Simulation summary

Formula, Space group, Case, Method, Remark, Result, experiment
Al2S2ClBr, Cm, +2.4% biaxial strain in the (010) plane, r2SCAN+D3(BJ), without LO-TO splitting, highest-frequency Γ mode without LO–TO splitting 569 cm⁻¹, -
LaCuO2, P63/mmc, -, DFT-LDA, -, "orientationally averaged electronic relative permittivity εr,∞ 4.811; mean long-wavelength refractive index 2.193; birefringence n∥ − n⊥ relative to the optic axis -0.085", -
K3NaTe2, #115, -, optB88-vdW, -, theoretical band gap Eg 2.03 eV, -
FH4N-III, -, under +4.5% shear between [110] and [001], SevenNet-0 (machine-learned potential), without LO-TO splitting, highest-frequency Γ mode without LO–TO splitting 3121 cm⁻¹, "unstrained FH4N (P63mc): highest zone-centre phonon 2876 cm⁻¹ (powder, Raman spectroscopy)"
TaGaF6, Fm-3m, -, SevenNet-l3i5 (machine-learned potential), -, V/N 23.0 Å3/atom, -
AgCsF6Hf, #149, -, GGA-PBEsol, -, V/N 21.7 Å3/atom, -
BaCuZn2, #160, -, GGA-PBEsol, -, compression modulus 48 GPa, -
In3Ir2Mg3Ru, #189, -, SevenNet-l3i5 (machine-learned potential), -, lowest optical phonon frequency at Γ (imaginary shown as negative) 55.20 cm⁻¹, -
BaINaO6Sr, #216, -, GGA-PBEsol, -, average electron effective mass 0.48 mₑ, -
S4TaW, #187, -, RPA@r2SCAN, -, heat of formation -1.10 eV atom⁻¹, -
hafnium trisulfide (HfS3), #11, -, HSE06+D3(BJ), -, theoretical band gap Eg 1.96 eV, "band gap 2.45 eV (monoclinic P2_1/m, single crystal, UV-VIS absorption)"
Fe4MoSc, #216, -, AM05+SOC, -, "near-Fermi-level density of states (DOS, window half-width ≈ 0.2 eV) 1.454 states/eV per atom; maximum local spin moment 1.797 μB; largest magnitude of the atomic orbital moment μL 0.058 μB", -
AgSnZr, #186, -, r2SCAN meta-GGA, -, c-axis resistivity–mean free path product 13.04 10⁻¹⁶ Ω m², -
N2Ta3, #167, -, GGA-PBEsol, without LO-TO splitting, highest-frequency Γ mode without LO–TO splitting 633 cm⁻¹, -
calcium gallate (CaGa2O4), #4, -, r2SCAN meta-GGA, -, calculated density 4.287 g/cm3; average nearest-neighbor distance 1.903 Å; unit-cell parameter a 5.251 Å; unit-cell edge length b 8.806 Å; lattice parameter c 8.193 Å; β (conventional cell) 95.07 deg, -
LaLiOSe, #129, -, GGA-PBEsol, without LO-TO splitting, highest-frequency Γ mode without LO–TO splitting 480 cm⁻¹, -